HSE06 run on Zn3Ga4Ge3N10 [P1, no. 1] finished: calculated Eg (direct) = 3.16 eV, calculated Eg (with SOC) = 3.15 eV, crystal density = 6.09 g/cm^3, decomposition energy ΔEd (compound minus competing phases) = 5 meV per atom
HSE06 run on Y4O5Se [P-3m1, no. 164] finished: calculated Eg (direct) = 3.50 eV, calculated Eg (with SOC) = 3.10 eV
HSE06 run on ZnAl4Se3 [Pmn21] finished: calculated Eg (direct) = 1.13 eV, calculated Eg (with SOC) = 0.94 eV
HSE06 run on AgCuMgSiTe4 [I-4, no. 82] finished: calculated Eg (direct) = 1.51 eV, calculated Eg (with SOC) = 1.29 eV, crystal density = 5.15 g/cm^3, decomposition energy ΔEd (compound minus competing phases) = 11 meV per atom
HSEsol run on MgCd4Se5 [I-4, no. 82] finished: calculated Eg (direct) = 1.83 eV, calculated Eg (with SOC) = 1.69 eV, crystal density = 5.25 g/cm^3, decomposition energy ΔEd (compound minus competing phases) = 7 meV per atom
HSE06 run on La3O3(O2)2 [Cm, no. 8] finished: calculated Eg (direct) = 2.10 eV
r2SCANh run on Bi12In19RhO48 [R-3] finished: calculated Eg (direct) = 2.97 eV, calculated Eg (with SOC) = 2.84 eV, crystal density = 7.93 g/cm^3, decomposition energy ΔEd (compound minus competing phases) = 99 meV per atom
HSE06 run on Be4MoN4 [P63mc] finished: calculated Eg (direct) = 2.42 eV, calculated Eg (with SOC) = 2.15 eV
HSE06 run on MgBeSe2 [I-42d, no. 122] finished: calculated Eg (direct) = 3.65 eV
HSE06 run on YScZn2P2O2 [R3m, no. 160] finished: calculated Eg (direct) = 1.85 eV, calculated Eg (with SOC) = 1.73 eV, crystal density = 4.76 g/cm^3, decomposition energy ΔEd (compound minus competing phases) = 83 meV per atom
HSE06 run on LaNiN3 [C2/m, no. 12] finished: calculated Eg (direct) = 1.50 eV
HSE06 run on CaSnN2 [P63/mmc, no. 194] finished: calculated Eg (direct) = 2.85 eV, calculated Eg (with SOC) = 2.85 eV, crystal density = 5.99 g/cm^3, decomposition energy ΔEd (compound minus competing phases) = 29 meV per atom [measured: CaSnN2 (R-3m): band gap = 2.3 eV (UV-vis diffuse reflectance)]
HSE06 run on InGaN2 [P-421m, no. 113] finished: calculated Eg (direct) = 1.05 eV, calculated Eg (with SOC) = 1.04 eV [measured: In0.5Ga0.5N (alloy, wurtzite, P63mc): band gap = 1.75 eV (film, 295 K, optical absorption)]
HSE06 run on CaMgO2 [Pmmn, no. 59] finished: calculated Eg (direct) = 5.95 eV
r2SCAN run on La2GaAlN4 [Pbca, no. 61] finished: calculated Eg (direct) = 2.56 eV
HSE06 run on As4P7 [C2/c, no. 15] finished: calculated Eg (direct) = 1.54 eV, calculated Eg (with SOC) = 1.39 eV
HSE06 run on LiCu3BeSi2SeS6 [Cc, no. 9] finished: calculated Eg (direct) = 1.97 eV, calculated Eg (with SOC) = 1.84 eV, crystal density = 3.53 g/cm^3, decomposition energy ΔEd (compound minus competing phases) = 30 meV per atom
HSE06 run on Ba2O(O2) [C2/m, no. 12] finished: calculated Eg (direct) = 3.96 eV, calculated Eg (with SOC) = 3.95 eV
HSE06 run on Hg3BeSe4 [I-42m, no. 121] finished: calculated Eg (direct) = 0.80 eV, calculated Eg (with SOC) = 0.68 eV
HSE06 run on SrAcAlTiO6 [F-43m, no. 216] finished: calculated Eg (direct) = 4.58 eV, calculated Eg (with SOC) = 4.56 eV, crystal density = 6.96 g/cm^3, decomposition energy ΔEd (compound minus competing phases) = -1 meV per atom
HSE06 run on Sr3SnS [Pnma, no. 62] finished: calculated Eg (direct) = 1.18 eV, calculated Eg (with SOC) = 1.10 eV
HSE06 run on AlSb [F-43m, no. 216] finished: calculated Eg (direct) = 2.25 eV, calculated Eg (with SOC) = 1.55 eV, crystal density = 4.20 g/cm^3, decomposition energy ΔEd (compound minus competing phases) = -289 meV per atom [measured: smallest direct gap = 2.22 eV (zincblende, 298 K, electroreflectance), band gap = 1.63 eV (300 K, bulk), density = 4.23 g/cm³ (zincblende)]
r2SCAN+U run on YFeGe2O7 [P21/c, no. 14] finished: calculated Eg (direct) = 2.90 eV
HSE06 run on K8Gd8O13N3H3 [R-3m, no. 166] finished: calculated Eg (direct) = 3.86 eV, calculated Eg (with SOC) = 3.83 eV